Simulation summary

Experiment gives BaAu5 (P6/mmm) a band gap of 0 eV (a metal, no gap). We ran HISS on BaAu5 [P6/mmm] and found that its calculated band gap is 0.00 eV.
When a (110) slab of NiRh5Ir4 [#123] (5.7-Å-thick slab) is calculated with DFT (PBEsol), the E_vac − E_F is 5.24 eV.
When Zr12HfMg3 [#123] is calculated with optB86b-vdW, the D(E) averaged from about 0.4 eV below to about 0.4 eV above E_F is 1.147 states/eV per atom.
When Sn4PtS9Se [Cm] is calculated with HSE06+D3(BJ), the calculated smallest direct gap is 2.140 eV.
In experiments on GaSe (phase not stated), the ionisation energy is 5.4 eV. We ran HSE06@PBE on a sheet of δ-gallium selenide [#186] (3-layer stack) and found that its ionisation energy is 5.69 eV.
We ran DFT (r2SCAN) on C54 titanium digermanide [#70] and found that its ΔH_f is -0.40 eV per atom.
Measurements on TbVO4 (I41/amd) find a volume of 13.58 Å³/atom (diffraction). We ran DFT (PBEsol) on TbVO4 (terbium vanadate) [#141] and found that its volume per atom is 13.3 Å^3/atom.
When CuAsSe2 [#33] is calculated with EV93 (remark: doubtful: the gap is so narrow that the bands may be inverted), the hole effective mass m_h* harmonically averaged over directions is 0.781 m0.
When a neutral scandium vacancy defect (11-fold site) in Sc8Te [#189] (Sc-rich case, periodic cell with 27 atoms) is calculated with DFT (PBEsol), the energy of formation is 1.87 eV.
When a (001) slab of Cu5Pd4 [#71] (10.6-Å-thick slab) is calculated with hybrid DFT (HSE06) (remark: doubtful: it includes the strain energy of another functional's geometry), the surface energy is 1.55 J/m2.
When a (100) slab of ZnNi2Ca2 [#71] (8.2-Å-thick slab) is calculated with hybrid DFT (HSE06), the calculated band gap is 0.00 eV.
We ran DFT (r2SCAN) on TcRb3O4 [#121] (remark: doubtful) and found that its hole effective mass m_h* harmonically averaged over directions is 5.755 m0.
When Ba2Ge2AsP3 [#5] is calculated with DFT (r2SCAN), the average distance from P to its 2 nearest neighbors is 2.337 Å and the average distance from As to its 2 nearest neighbors is 2.442 Å.
We ran MACE-MPA-0 (machine-learned potential) on neutral interstitial nitrogen in PtCaN [#131] (24-atom supercell, referenced to the pure elements) and found that its energy of formation is 1.87 eV.
When Al3Ga2P4Sb [#44] is calculated with TM, the calculated max. energy gap near E_F is 0.774 eV and the calculated energy gap between occupied and unoccupied states is 0.774 eV.
We ran DFT (PBEsol) on Sn3SiGe4C8 [#42] and found that its longitudinal wave velocity of the polycrystalline aggregate is 7.363 km/s, its isotropic aggregate V_S is 4.485 km/s and its Debye temperature from elastic constants is 625.9 K.